## Pd7Ge2Si2 [P3m1]
PBEsol results
cell volume per atom: 15.4 Å^3/atom

## silane (SiH4) [I-43m], -2.4% biaxial strain in the (111) plane
HSE06+D3 results
theoretical density: 0.791 g/cm3
mean nearest-neighbor separation: 1.480 Å
smallest first-neighbour distance of hydrogen: 1.480 Å
longest H–neighbour distance in the first coordination sphere: 1.480 Å

## barium scandium rhodium oxide (BaScRhO6) [P312]
MACE-MPA-0 (machine-learned potential) results
bulk modulus B: 66 GPa

## 1T-tantalum ditelluride [P-3m1]
r²SCAN+D3(BJ) results
theoretical density: 8.868 g/cm3
mean nearest-neighbor separation: 2.788 Å
cell parameter a: 3.695 Å
lattice parameter c: 6.905 Å
average distance from the Te site to its 3 nearest neighbors: 2.788 Å
measured: TaTe2 (P-3m1): a = 3.7 Å (film, 1 layer, RHEED at room temperature); TaTe2 (phase not stated): density 9.4 g/cm³ (monoclinic)

## hafnium platinum telluride (Hf2PtTe6) [R-3]
rev-vdW-DF2 results
bulk modulus B: 25 GPa

## ε-Cu3Sn [Pmmn], +4.5% shear strain between [010] and [100]
LDA results
mean density of states in a window of roughly ±0.2 eV centred on E_F: 0.261 states/eV per atom

## Fe-Co-Ni compound FeCo3Ni2 [Amm2]
PET-OMat-S (machine-learned potential) results
cell volume per atom: 10.7 Å^3/atom

## C20H8N2S4 [P21], at 6 GPa
rev-vdW-DF2 results
cell volume per atom: 9.6 Å^3/atom
measured: C20H8N2S4 (P21) at ambient pressure: volume 12.16 Å³/atom (298 K, diffraction)

## manganese nickel molybdenum oxide (Mn2NiMoO6) [R3], at 2 GPa
r2SCAN results
remark: doubtful
magnetization M: 0.80 Bohr magnetons per atom

## Sn2HfF8 [C2/m], -1.5% biaxial strain in the (001) plane
HSE06 results
calculated band gap E_g: 5.00 eV

## platinum ditelluride (PtTe2) [P63mc]
HSE06 results
remark: doubtful: it includes the strain energy of another functional's geometry
formation energy per atom: -0.51 eV per atom
measured: PtTe2 (P-3m1): formation enthalpy -81 kJ/mol (powder, 298.15 K, calorimetry)

## NbAsP [P2/c]
PET-MAD-S 1.6 (machine-learned potential) results
cell volume per atom: 17.3 Å^3/atom

## Nb3Ta7 [C2/m]
PBEsol results
mean density of states in a window of roughly ±0.2 eV centred on E_F: 1.345 states/eV per atom

## calcium zinc silicide (CaZnSi) [P63/mmc], -0.75% biaxial strain in the (0001) plane
PET-OMAD-S (machine-learned potential) results
elastic strain energy: 1.066 meV atom⁻¹
average of the two in-plane principal stresses (tension taken as positive): -1.137 GPa

## Zn4Sn3SiP8 [C2], -1.2% biaxial strain in the (001) plane
PBEsol results
remark: doubtful
effective mass of electrons: 0.31 m₀

## Si3GeC6 [Cm], -2.4% uniaxial strain along [100]
r2SCAN results
cell volume per atom: 9.7 Å^3/atom